HSE06 gives cubic NbBaO3 an electronic DOS in a window of about ±0.2 eV centered on the Fermi energy of 0.175 states/eV per atom.
PBEsol predicts that trigonal AlIn2N3 (P3m1) ([0001] axis strained uniaxially by -0.5%) has an energy difference ΔE with respect to the unstrained lattice of 0.336 meV/atom and an axial stress under uniaxial loading (tensile positive) of -1.329 GPa.
PET-OMat-S (machine-learned potential) predicts that tetragonal Cu2PdCoN (P4/mmm) (biaxially strained by -3% in the (001) plane) has an average volume per atom of 11.1 Å³/atom.
In experiments on HgO (Pnma), the volume is 16.07 Å³/atom (diffraction). PET-MAD-S 1.6+D3(BJ) (machine-learned potential) gives montroydite (HgO) (Pnma) an average volume per atom of 16.1 Å³/atom.
SevenNet-l3i5 (machine-learned potential) predicts that AgAcPb2Se4 (I4/mmm) has a lowest Γ-point phonon frequency excluding acoustic modes (imaginary reported as negative) of -45.71 cm-1.
r²SCAN predicts that trigonal K5RbP2 (P3m1) (biaxially strained by -1.5% in the (0001) plane) has a calculated Eg^dir of 0.687 eV.
HLE17 gives orthorhombic AgKRbSb (Ama2) a hole effective mass (harmonic mean over directions) of 2.244 mₑ.
PET-OMat-S (machine-learned potential) predicts that rhombohedral SnIn2CaO6 (R3) (under 3 GPa pressure) has an average volume per atom of 13.3 Å³/atom.
HSE06 predicts that MgZnSeTe (R3m) has a calculated Eg^dir of 2.484 eV.
r²SCAN+D3(BJ) gives SrCaO2 (I41/amd) a ⟨ε∞⟩ of 3.531, a polarization-averaged long-wavelength refractive index of 1.879 and an optical anisotropy Δn (ne − no) of 0.001.
PBEsol gives tetragonal NaRbSe (P4/nmm) a bulk modulus B0 of 21 GPa.
PBEsol gives monoclinic AuKI2 (C2/m) (with the lattice vectors of TlAuI2) (remark: without LO-TO splitting) a top zone-centre optical mode of 210 cm-1.
Experiment gives MgSiN2 (wurtzite-type superstructure, orthorhombic, Pna21) at ambient pressure a band gap of 5.6 eV (powder, X-ray absorption and emission spectroscopy). mBJ predicts that chalcopyrite MgSiN2 (I-42d) (under 10 GPa pressure) has a calculated band-gap energy of 5.25 eV.
LDA+SOC predicts that NbMn4Al (F-43m) has a net spin moment of 0.62 μB per atom.
SG4 gives tetragonal Zn2RhSc2La (I4mm) an average volume per atom of 19.9 Å³/atom.
LDA gives trigonal Cu2Ni (P-3m1) ([11-20] axis strained uniaxially by +2.25%) an electronic DOS in a window of about ±0.2 eV centered on the Fermi energy of 0.567 states/eV per atom, a mean magnitude of the group velocity on the Fermi surface of 4.916 10⁵ m/s, an energy difference ΔE with respect to the unstrained lattice of 3.498 meV/atom and an axial stress under uniaxial loading (tensile positive) of 4.357 GPa.
PBEsol on HSE06 bands + spin-orbit coupling gives cubic RuZrLiP (F-43m) an electron mobility averaged over all directions at room temperature of 26.23 cm²/Vs and a hole mobility at room temperature averaged over x, y and z of 104.0 cm²/Vs.
optB88-vdW gives tetragonal Bi2AsN (P4/mmm) (remark: doubtful) a mean magnitude of the group velocity on the Fermi surface of 4.359 10⁵ m/s.
HSE06 gives tetragonal Ga5NAs4 (I-4) a crystallographic density Dx of 5.508 g/cm³, an average nearest-neighbor distance of 2.215 Å, a length of lattice vector a of 8.570 Å, a c-axis lattice parameter of 5.438 Å and a N-site bond length averaged over the 4 nearest neighbours of 2.002 Å.
PET-OMat-S (machine-learned potential) gives rhombohedral RhCdF6 (R-3) (with the lattice vectors of HgRhF6) a lowest Γ-point phonon frequency excluding acoustic modes (imaginary reported as negative) of 93.48 cm-1.
When InAs (wurtzite, P63mc) is measured, the band gap is 0.48 eV (nanostructure, 10 K, polarized photocurrent spectroscopy). HSE06 gives WZ InAs (biaxially strained by -1.5% in the (0001) plane) a calculated Eg^dir of 0.494 eV.
In the lab, Cu4Ti (Pnma) shows a formation enthalpy of -27.65 kJ/mol (calorimetry). LAK predicts that beta′-Cu4Ti (remark: doubtful: it includes the strain energy of another functional's geometry) has a formation energy from the elements of -0.02 eV/atom.
r²SCAN predicts that orthorhombic AuZr (Pmma) has an electronic DOS in a window of about ±0.2 eV centered on the Fermi energy of 0.884 states/eV per atom, a mean magnitude of the group velocity on the Fermi surface of 3.880 10⁵ m/s, an unscreened plasma energy averaged over polarisation directions of 5.098 eV and a product of resistivity and electron mean free path, averaged over directions of 9.903 10⁻¹⁶ Ω m².
r²SCAN predicts that tetragonal ZnMgO2 (P4/nmm) (biaxially strained by -1% in the (001) plane) has a length of lattice vector a of 2.969 Å, a c-axis lattice parameter of 8.554 Å, a crystallographic density Dx of 5.360 g/cm³, an average nearest-neighbor distance of 2.099 Å, a shortest bond length from Zn to its first coordination sphere of 2.099 Å and a distance from Zn to its farthest first-shell neighbor of 2.172 Å.